First-principles data

tantalum(V) oxide (space group Pmmn), -0.5% biaxial strain in the (001) plane by HSE06@PBE → calculated min. direct gap 4.725 eV; vs measured: unstrained Ta2O5 (Amm2): band gap 4.0 eV (powder, diffuse reflectance)
Co2NiPt5Si8 (space group Cm), +2% uniaxial strain along [100], other dimensions held by PBEsol → average nearest-neighbor distance ⟨d_NN⟩ 2.332 Å, shortest Ni–neighbor distance in the first coordination shell 2.364 Å, longest Ni bond length in the first coordination shell 2.853 Å